crystal	symmetry	system	functional	remark	result	experiment
zinc-blende magnesium selenide	-	-	PET-MAD-S 1.6 (machine-learned potential)	-	Tr(κ_L)/3 at 300 K 24.95 W/mK; average κ_L at 300 K (isotopically pure) 27.91 W/mK	-
Mn2InGe	P4/mmm, No. 123	-	PBEsol	-	C12 91.41 GPa; C13 86.00 GPa; C33 188.7 GPa; C44 58.72 GPa; maximum site-projected spin moment 1.949 Bohr magnetons; ν_H 0.291	-
Rb5HBr3F	Cm, No. 8	-	PBEsol	-	lowest zone-center optical phonon frequency (negative if imaginary) 28.71 cm⁻¹; ⟨ε_∞⟩ 2.592; n_avg (long-wavelength limit, mean over directions) 1.610	-
K3Ag3Bi2	R-3m	-	DD-r2SCANH+SOC	-	theoretical E_gap 1.5 eV	-
HfPt2	I4/mmm, No. 139	-	r2SCAN	-	enthalpy of formation -1.1 eV atom⁻¹	-
AuAg3	I4/mmm, No. 139	-	PBEsol	-	ρ_0λ within the basal plane 9.378 10⁻¹⁶ Ω m²; ρλ product along [001] 8.949 10⁻¹⁶ Ω m²	-
ZnCuAl	Ama2, No. 40	-	PET-MAD-S 1.6 (machine-learned potential)	doubtful: it relaxed to a cell whose proportions differ from the given one's by over 8%	enthalpy of formation -0.1 eV atom⁻¹	-
CsNa2As	Fm-3m	-	PBEsol	-	bulk modulus B 21 GPa	-
BaTiAs2	P6_3/mmc, No. 194	biaxially strained by +2.4% in the (0001) plane	TM	-	mean density of states in a window of roughly ±0.2 eV centred on E_F 0.295 states/eV per atom; direction-averaged in-plane stress σ_ip (positive for tension) 2.002 GPa	-
A15 Ti3Au	-	-	EAM (force field)	-	V/N 18 Å³ per atom	volume = 16.54 Å³/atom (diffraction)
TaPt4	I4/m, No. 87	-	HSEsol	-	V/N 15 Å³ per atom	-
silicon(IV) oxide	P2_1/c, No. 14	biaxially strained by -0.75% in the (100) plane	HSE06	-	theoretical minimum vertical band gap 7.570 eV	unstrained SiO2 (P42/mnm): optical gap = 8.75 eV (single crystal, 290 K, optical absorption threshold)